We ran vdW-DF3-opt1 on CBrN (Pmmn) and found that its E_f is 0.38 eV per atom. Experiment gives it a formation enthalpy of 33.58 kcal/mol (298 K). When B7N3P3As (Imm2) (+2.4% uniaxial deformation along [001]) is calculated with GFN1-xTB (tight binding), the calculated energy band gap is 1.67 eV. We ran HSE on rubidium iridium fluoride (RbIrF6) (R-3m) (fixed KIrF6 cell) and found that its calculated energy band gap is 1.80 eV. We ran HSEsol on Pb4Hg2S5Se (P3m1) and found that its calculated energy band gap is 0.95 eV. We ran TPSS on a nanosheet of Ge2Bi2Se5 (isotropic in-plane strain of +0.5%) and found that its E_vac − E_CBM is 4.96 eV. We ran SCAN on potassium lanthanum tin oxide (KLaSn2O6) (P4/mmm) (uniaxial [100] strain of +2.4%, laterally clamped) and found that its E_strained − E_unstrained is 6.650 meV atom⁻¹ and its uniaxial stress (tension positive) is 6.745 GPa. When Cu2AlIn5P4S4 (I-42m) is calculated with MACE-MPA-0 (machine-learned potential) (remark: without LO-TO splitting), the maximum zone-center phonon frequency (no LO-TO splitting) is 394 1/cm. We ran GGA-PBEsol on Gd3Pb7 intermetallic (Cmmm) and found that its near-Fermi-level density of states (DOS, window half-width ≈ 0.2 eV) is 0.631 states/eV per atom, its degree of spin polarisation around EF is -30.27 %, its G_VRH is 26.29 GPa, its E_VRH is 68.09 GPa, its largest local magnetic moment (spin contribution) is 7.011 μB and its Hill-averaged Poisson ratio is 0.295. When titanium iridium germanide (TiIrGe) (P-6m2) is calculated with r²SCAN, the mean atomic volume is 15.0 Å^3/atom. When Sb4N6Se (Pnnm) is calculated with HSE, the calculated energy band gap is 1.18 eV. We ran TM on C2H12Ga2N2 (P2_1/c) and found that its electron effective mass is 1.35 mₑ. When silver cadmium tin telluride (Ag2CdSnTe4) (I-42m) (-1% uniaxial deformation along [001]) is calculated with M11, the calculated energy band gap is 4.51 eV. When awaruite (Ni3Fe) (under biaxial strain of +3% in the (111) plane) is calculated with rMS-RPBEl, the mean atomic volume is 11.3 Å^3/atom. As measured, unstrained Ni3Fe (Pm-3m) has a volume of 11.14 Å³/atom (diffraction). We ran HSEsol on Zr3AlN (Cmcm) (+1.6% biaxial strain in the (010) plane, other dimensions held) and found that its near-Fermi-level density of states (DOS, window half-width ≈ 0.2 eV) is 0.400 states/eV per atom. We ran OFR2 on Cu2AlBSe4 (I-4) and found that its calculated energy band gap is 1.52 eV. We ran MGGAC on yttrium copper cobalt germanide (YCuCoGe2) (I-4m2) and found that its net magnetic moment μ is 0.34 μB/atom.